First-principles data

Experimentally, H3TeCCl3 (P21/c) has a = 10.307 Å (crystal structure determination, on the paper's own axes).
Q: What does r2SCAN+D3(BJ) give for H3TeCCl3 (space group P21/c) (remark: doubtful)?
A: The unit-cell parameter a is 10.27 Å and the b is 6.318 Å.

Experimentally, SiO2 (hexagonal quartz-like) has a density of 2.65 g/cm³.
Q: What does DFT (PBEsol) give for SiO2 (space group Ima2, #46)?
A: The unit-cell parameter a is 9.871 Å, the b is 8.608 Å, the lattice constant c is 5.141 Å, the crystallographic density D_x is 1.827 g/cm3 and the average nearest-neighbour interatomic distance is 1.616 Å.

Task: estimate the DFT (PBE) result for Sm3Co6Zn2 (space group Im-3m, #229).
Answer: unit-cell parameter a 8.979 Å

Q: What does DFT (PBE) give for ordered Si0.5Ge0.5 (space group Cm, #8) (+2% biaxial strain in the (001) plane)?
A: The unit-cell parameter a is 17.63 Å, the b is 4.051 Å, the lattice constant c is 7.883 Å, the crystallographic density D_x is 3.666 g/cm3, the average nearest-neighbour interatomic distance is 2.428 Å and the shortest bond length from Si to its first coordination sphere is 2.394 Å.

Q: What does DFT (PBE) give for Cd5S3SeTe (space group Imm2, #44) (at 6 GPa)?
A: The unit-cell parameter a is 4.214 Å, the b is 4.214 Å, the lattice constant c is 29.22 Å, the crystallographic density D_x is 5.535 g/cm3, the average nearest-neighbour interatomic distance is 2.536 Å and the shortest bond length from S to its first coordination sphere is 2.502 Å.

Q: What does DFT (PBE) give for Zn4Sn2SiGeO12 (space group R3, #146) (at 2.5 GPa)?
A: The unit-cell parameter a is 5.149 Å, the lattice constant c is 27.05 Å, the crystallographic density D_x is 6.350 g/cm3, the average nearest-neighbour interatomic distance is 1.916 Å, the shortest bond length from Zn to its first coordination sphere is 1.978 Å and the longest Zn–X distance (X = first-shell neighbor) is 2.017 Å.

Q: What does DFT (PBEsol) give for ordered Al0.75Ga0.25S (space group I422, #97) (at 3 GPa)?
A: The unit-cell parameter a is 7.145 Å, the lattice constant c is 5.755 Å, the crystallographic density D_x is 3.153 g/cm3, the average nearest-neighbour interatomic distance is 2.410 Å and the average of the 2 shortest interatomic distances from the S site is 2.254 Å.

Measurements on unstrained Y2Pd2Pb (P4/mbm) find a = 7.726, c = 3.678 Å (diffraction).
Q: What does r2SCAN meta-GGA give for Y2Pd2Pb (space group P4/mbm) (+1% uniaxial strain along [001])?
A: The unit-cell parameter a is 7.761 Å, the lattice constant c is 3.751 Å, the crystallographic density D_x is 8.787 g/cm3, the average nearest-neighbour interatomic distance is 2.871 Å, the shortest bond length from Pd to its first coordination sphere is 2.744 Å and the longest Pd–X distance (X = first-shell neighbor) is 3.068 Å.

Q: What does r2SCAN meta-GGA give for Li2TaNbO6 (space group Fm-3m, #225) (at 2.5 GPa)?
A: The unit-cell parameter a is 7.835 Å, the crystallographic density D_x is 5.300 g/cm3, the average nearest-neighbour interatomic distance is 2.120 Å, the shortest bond length from Li to its first coordination sphere is 2.770 Å, the longest Li–X distance (X = first-shell neighbor) is 2.770 Å and the ΔV/V is -1.157 %.

Q: What does PBE+D3(BJ) give for ordered Mo0.5W0.5S2 (space group C2/m, #12)?
A: The unit-cell parameter a is 24.80 Å, the b is 3.152 Å, the lattice constant c is 5.459 Å, the crystallographic density D_x is 6.510 g/cm3, the average nearest-neighbour interatomic distance is 2.401 Å and the β angle of the conventional unit cell is 102.7 °.

Task: estimate the DFT (PBEsol) result for Ag3Cu3Sn2 (space group Pmm2) (+1% biaxial strain in the (001) plane).
Answer: unit-cell parameter a 4.535 Å, b 5.859 Å, lattice constant c 4.887 Å, crystallographic density D_x 9.613 g/cm3, average nearest-neighbour interatomic distance 2.732 Å and shortest bond length from Ag to its first coordination sphere 2.718 Å

Task: estimate the DFT (PBE) result for InGa6Sb7 (space group R3m, #160) (-1% uniaxial strain along [11-20]).
Answer: unit-cell parameter a 4.440 Å, lattice constant c 76.21 Å, crystallographic density D_x 5.340 g/cm3, average nearest-neighbour interatomic distance 2.699 Å, shortest bond length from Ga to its first coordination sphere 2.684 Å and longest Ga–X distance (X = first-shell neighbor) 2.709 Å

Task: estimate the r2SCAN meta-GGA result for In3AlN2Sb2 (space group Cmm2, #35).
Answer: unit-cell parameter a 6.770 Å, b 8.573 Å, lattice constant c 6.116 Å, crystallographic density D_x 6.016 g/cm3, average nearest-neighbour interatomic distance 2.231 Å and shortest bond length from N to its first coordination sphere 1.855 Å

Q: What does r2SCAN meta-GGA give for In2Ga2SeTe3 (space group Pmm2, #25) (at 4.5 GPa)?
A: The unit-cell parameter a is 4.092 Å, the b is 5.868 Å, the lattice constant c is 8.255 Å, the crystallographic density D_x is 6.961 g/cm3 and the average nearest-neighbour interatomic distance is 2.842 Å.

Measurements on MnO (R-3m) find a = 4.45 Å (NaCl type, rhombohedrally distorted). Measurements on MnO (manganosite, cubic, Fm-3m) find a density of 5.37 g/cm³.
Task: estimate the DFT (PBEsol) result for MnO (space group R-3m, #166).
Answer: unit-cell parameter a 3.146 Å, lattice constant c 7.284 Å, crystallographic density D_x 5.662 g/cm3, average nearest-neighbour interatomic distance 2.184 Å, shortest bond length from Mn to its first coordination sphere 2.184 Å and longest Mn–X distance (X = first-shell neighbor) 2.184 Å

Task: estimate the DFT (PBEsol) result for InGaMgO4 (space group R3m, #160) (-0.5% uniaxial strain along [0001]).
Answer: unit-cell parameter a 3.350 Å, lattice constant c 25.18 Å, crystallographic density D_x 5.553 g/cm3, average nearest-neighbour interatomic distance 1.985 Å, shortest bond length from Ga to its first coordination sphere 1.922 Å and longest Ga–X distance (X = first-shell neighbor) 1.953 Å